Simulation summary

Formula & Symmetry & System & experimental value & Functional & Remark & Result \\
\hline
Sn₄H₈N₂S₂ & C2/c & - & - & rVV10 & - & volume 16.4 Å³ per atom \\
CF₃I & Cmce & at 1.5 GPa & - & r2SCAN+D3(BJ) & - & volume 17.9 Å³ per atom \\
Cd₃Zn₄S₅Se₂ & R3m & - & - & r²SCAN & - & calculated smallest direct gap 1.126 eV \\
ScCoGeC & Pmc2₁ & - & - & r²SCAN & - & density 5.494 g/cm³; mean distance to the nearest neighbour 2.008 Å; lattice constant a 3.558 Å; lattice constant b 5.276 Å; lattice constant c 18.21 Å; mean distance from the Ge site to its first shell of neighbours 1.998 Å \\
Ti2Cr & I4/mmm & -3% biaxial strain in the (001) plane & - & LDA (VWN) & - & density of states within about 0.2 eV of the Fermi level 1.759 states/eV per atom; mean Fermi velocity 2.348 10⁵ m/s \\
C₁₂H₁₂N₂S₂ & P1̄ & at 3 GPa & - & r2SCAN+rVV10 & - & electron effective mass 1.01 electron masses \\
ScRh₄In₃ & R3̄m & +4.5% shear strain between [1-100] and [0001] & - & HSE06 & - & energy relative to the unstrained cell 7.522 meV/atom; shear stress 3.299 GPa \\
Hf₃SnC₄ & Pm & on the lattice of Ge3SnC4 & - & WC & - & calculated band gap 0.00 eV \\
WCo7 & Fm-3m & - & - & GGA-PBEsol & - & density of states within about 0.2 eV of the Fermi level 1.059 states/eV per atom; spin polarisation near the Fermi level -47.18 %; shear modulus (Hill average) 117.7 GPa; Young's modulus (Hill average) 306.3 GPa; elastic constant C11 335.9 GPa; elastic constant C12 216.2 GPa \\
CoLa₂MnO₆ & R3̄ & - & CoLa2MnO6 (P21/c): highest zone-centre phonon 642 cm⁻¹ (polycrystal, 295 K, Raman) & GGA-PBEsol & without LO-TO splitting & highest zone-center phonon 611 cm⁻¹ \\
Zn₃Sb₂ & C2/m & - & - & r²SCAN & - & shortest distance from Zn to another atom 2.542 Å \\
Bi₂Si₃O₉ & P6₃/m & -2.4% uniaxial strain along [1-100] & - & GGA-PBEsol & - & volume 13.6 Å³ per atom \\